Calculated properties

Formula, Symmetry, Case, expt., Method, Remark, Result
NaBe4VO7, "P6_3mc, no. 186", -, -, r2SCAN, -, highest spin magnetic moment among all atomic sites 0.000 μ_B
BaMnPAs, "I4/mmm, no. 139", "+1.6% biaxial strain in (110), no Poisson relaxation", -, PBEsol, -, highest spin magnetic moment among all atomic sites 2.943 μ_B; average in-plane stress (tensile positive) 2.224 GPa
Zr3Fe2Si3, "Cmcm, no. 63", -, -, PBE, -, highest spin magnetic moment among all atomic sites 0.000 μ_B
InCr3O4Cl4, -, "free-standing 2D crystal, both in-plane lattice constants changed by +0.75%", -, PBE, -, highest spin magnetic moment among all atomic sites 3.112 μ_B
AlCNi3, "Pm-3m, no. 221", same cell size and shape as MgCNi3, -, PBE, -, highest spin magnetic moment among all atomic sites 0.000 μ_B
LaBi3Fe4O12, "Pm, no. 6", -, -, PBE+U, -, highest spin magnetic moment among all atomic sites 4.220 μ_B
Mg3MnFe2, "Fd-3m, no. 227", -, -, PBE, -, highest spin magnetic moment among all atomic sites 2.670 μ_B
Fe5Co8C4, "Cmmm, no. 65", -, -, PBE, -, highest spin magnetic moment among all atomic sites 2.860 μ_B
FeNi2TeO6, R3, -, -, PBE+U, -, highest spin magnetic moment among all atomic sites 4.200 μ_B
Li2Ni2MnO6, "C2, no. 5", -, -, PBE+U, -, highest spin magnetic moment among all atomic sites 3.150 μ_B
CsVSi2O6, "Pmn2_1, no. 31", -, -, r2SCAN, -, highest spin magnetic moment among all atomic sites 1.840 μ_B
Cd4FeGaO7, "P6_3/mmc, no. 194", -, -, r2SCAN, -, highest spin magnetic moment among all atomic sites 4.150 μ_B
Y6Fe16Al7, "Fm-3m, no. 225", -, -, PBE, -, highest spin magnetic moment among all atomic sites 1.820 μ_B
MnSe2O6, "P2_1/c, no. 14", -, -, r2SCAN, -, highest spin magnetic moment among all atomic sites 2.819 μ_B
AgNiSi2O6, C2/c, -, -, PBE+U, -, highest spin magnetic moment among all atomic sites 1.820 μ_B
CrPSe4, -, "free-standing 2D crystal, both in-plane lattice constants changed by +2.4%", -, PBEsol, -, highest spin magnetic moment among all atomic sites 2.696 μ_B; strain energy 7.870 meV/atom; mean in-plane stress (σ_xx + σ_yy)/2 (negative in compression) 1.439 N/m
CoNiF4, "Cmmm, no. 65", shear strain of +3.6% between the [001] and [010] directions, -, optB88-vdW, -, highest spin magnetic moment among all atomic sites 2.581 μ_B
Ni4TiSiO8, F-43m, -0.8% uniaxial strain along [001], -, PBEsol, -, highest spin magnetic moment among all atomic sites 1.512 μ_B; strain energy 0.364 meV/atom; stress along the uniaxial loading direction (positive for tension) -1.602 GPa
Ag2FeAs2O7, "Imma, no. 74", -, -, PBE+U, -, highest spin magnetic moment among all atomic sites 3.740 μ_B
BaMnAsBi, "I4/mmm, no. 139", -, -, HSEsol, -, highest spin magnetic moment among all atomic sites 4.232 μ_B
CrGeTe3 (chromium germanium tritelluride), -, free-standing 2D crystal, -, LDA, -, highest spin magnetic moment among all atomic sites 3.240 μ_B
VCuI2F, "C2/m, no. 12", -, -, LDA, -, highest spin magnetic moment among all atomic sites 2.564 μ_B
MnCr2VO8, "C2/m, no. 12", -, -, PBE+U, -, highest spin magnetic moment among all atomic sites 2.890 μ_B
CdCl2-type nickelous iodide, -, -, "ordered moment 1.6 μB (for Ni, at 4.2 K)", r2SCAN0, not the ground state, highest spin magnetic moment among all atomic sites 1.572 μ_B